{"formula": "NiAg2In4", "sg": "R-3m", "xc": "optB86b-vdW", "remark": "doubtful: it includes the strain energy of another functional's geometry", "ΔEf [eV per atom]": 0.0}
{"formula": "monoclinic GaCl2I", "sg": "C2/m", "xc": "rVV10", "lowest q = 0 optical phonon frequency ν_opt (minus sign if imaginary) [cm-1]": 36.60}
{"formula": "trigonal HgCd3S2Te2", "sg": "P3m1", "xc": "LDA", "remark": "doubtful: it includes the strain energy of another functional's geometry", "ΔEf [eV per atom]": -0.4}
{"formula": "La2InFeO6", "sg": "R-3", "xc": "SevenNet-l3i5 (machine-learned potential)", "remark": "not the ground state", "volume per atom [Å^3/atom]": 13}
{"formula": "monoclinic Sn2SSe3", "sg": "C2", "xc": "LDA", "remark": "doubtful: it relaxed to a cell whose proportions differ from the given one's by over 8%", "volume per atom [Å^3/atom]": 28}
{"formula": "cubic cesium potassium iridium bromide Cs2KIrBr6", "sg": "Fm-3m", "xc": "rev-vdW-DF2", "electron effective mass [m₀]": 0.59}
{"formula": "rhombohedral magnesium zinc oxide Mg3ZnO4", "sg": "R-3m", "xc": "PBEsol", "energy relative to the Pm-3m phase [meV/atom]": 4.60}
{"formula": "cubic lanthanum aluminum sulfide La3AlS", "sg": "Pm-3m", "xc": "MACE-MPA-0 (machine-learned potential)", "lowest q = 0 optical phonon frequency ν_opt (minus sign if imaginary) [cm-1]": 65.98}
{"formula": "tetragonal Nb-W-Sn compound Nb5WSn2", "sg": "P-4m2", "xc": "PET-OMAD-S (machine-learned potential)", "remark": "without LO-TO splitting", "top zone-centre optical mode [cm-1]": 229}
{"formula": "tetragonal Rb2MnCl4Br2", "sg": "I4/mmm", "xc": "PBEsol", "remark": "doubtful", "directional harmonic mean hole mass ⟨1/mh*⟩⁻¹ [m₀]": 1.232}
{"formula": "orthorhombic AlIn3AsSb3", "sg": "Pmm2", "xc": "PBEsol", "elastic Debye temperature θD [K]": 218.5}
{"formula": "HfTi2V6Mn3", "sg": "Immm", "xc": "PET-OMat-S (machine-learned potential)", "S-wave velocity of the polycrystalline material [km/s]": 2.873, "elastic Debye temperature θD [K]": 400.1}
{"formula": "rhombohedral V-Au compound VAu3", "sg": "R-3m", "xc": "HSEsol", "calculated bandgap energy [eV]": 0.0}
{"formula": "orthorhombic MgSiN2", "sg": "Pna2_1", "xc": "LDA", "calculated bandgap energy [eV]": 4.3, "experiment": "band gap 5.6 eV (X-ray emission and absorption)"}
{"formula": "tetragonal cesium potassium calcium hydride CsKCaH4", "sg": "I4mm", "xc": "PBEsol", "electron effective mass [m₀]": 0.74}
{"formula": "orthorhombic Zn2InPN4", "sg": "Pmn2_1", "xc": "PBEsol", "VRH shear modulus G [GPa]": 85.15, "E_Hill [GPa]": 220.1, "isotropic Poisson ratio (VRH)": 0.292, "longitudinal sound speed in the polycrystalline material [km/s]": 6.934, "S-wave velocity of the polycrystalline material [km/s]": 3.755, "elastic Debye temperature θD [K]": 553.8}
{"formula": "SrCuAgGeS3Se", "sg": "P1", "case": "at 4 GPa", "xc": "r2SCAN", "calculated bandgap energy [eV]": 1.0}
{"formula": "wurtzite-stannite Cu2CdGeS4", "sg": "Pmn2_1", "xc": "r2SCAN", "ΔEf [eV per atom]": -0.5}
{"formula": "monoclinic BeCu2GeSeS3", "sg": "Cm", "xc": "r2SCAN", "directional harmonic mean hole mass ⟨1/mh*⟩⁻¹ [m₀]": 0.402, "ω_max(Γ) of the simulation cell [cm-1]": 537.1, "ΔE_mix vs. I-42m BeCu2GeS4 and I-42m BeCu2GeSe4 [meV/atom]": 4.819}
{"formula": "tetragonal barium iridium oxide Ba2IrO4", "sg": "I4/mmm", "case": "-1% biaxial strain in the (110) plane", "xc": "PET-MAD-S 1.6 (machine-learned potential)", "strain energy Es [meV/atom]": 1.886, "mean in-plane stress σ∥ (positive = tensile) [GPa]": -2.077}
{"formula": "orthorhombic InGa2P2Sb", "sg": "Imm2", "case": "-1.5% uniaxial strain along [010]", "xc": "DD-PBE0", "calculated bandgap energy [eV]": 0.6}
{"formula": "rhombohedral niobium vanadium carbide NbV2C2", "sg": "R-3m", "xc": "PBEsol", "volume per atom [Å^3/atom]": 11}
{"formula": "rhombohedral zirconium palladium nitride Zr2PdN", "sg": "R-3m", "xc": "r2SCAN", "ρ [g/cm3]": 7.971, "average nearest-neighbor distance [Å]": 2.422, "unit cell dimension a [Å]": 3.223, "lattice constant c [Å]": 21.04, "⟨dNN⟩ (Zr site, 3-fold coordination) [Å]": 2.264}
{"formula": "CdO", "sg": "Fm-3m", "case": "-1.6% biaxial strain in the (001) plane", "xc": "HSE06", "remark": "without LO-TO splitting", "top zone-centre optical mode [cm-1]": 293, "experiment": "unstrained CdO (rocksalt, Fm-3m): highest zone-centre phonon 262 cm⁻¹ (infrared measurements)"}
{"formula": "tetragonal Ba2InO3Br", "sg": "P4/nmm", "case": "+2% biaxial strain in the (001) plane", "xc": "r2SCAN+D3(BJ)", "volume per atom [Å^3/atom]": 20}
{"formula": "trigonal indium gallium aluminum antimonide In3Ga2AlSb6", "sg": "P3m1", "xc": "PBEsol", "ΔEf [eV per atom]": -0.1}
{"formula": "orthorhombic Zn2CdSe2Te", "sg": "Cmc2_1", "xc": "PBEsol", "volume per atom [Å^3/atom]": 26}
{"formula": "InAl4As2Sb3", "sg": "Cm", "xc": "LC-ωPBE", "volume per atom [Å^3/atom]": 26}
{"formula": "hexagonal Sr-Co-Ga compound SrCo3Ga2", "sg": "P6/mmm", "xc": "vdW-DF", "net magnetic moment μ [μB/atom]": 0.3}
{"formula": "monoclinic SbSeCl", "sg": "C2/m", "xc": "HSE03", "calculated bandgap energy [eV]": 1.3}
{"formula": "trigonal strontium lanthanum gold phosphide SrLaAu2P2", "sg": "P-3m1", "xc": "vdW-DF-cx", "remark": "without LO-TO splitting", "top zone-centre optical mode [cm-1]": 264}
{"formula": "Sr3BaS4", "sg": "Pm-3m", "xc": "SevenNet-l3i5+D3(BJ) (machine-learned potential)", "remark": "without LO-TO splitting", "top zone-centre optical mode [cm-1]": 213}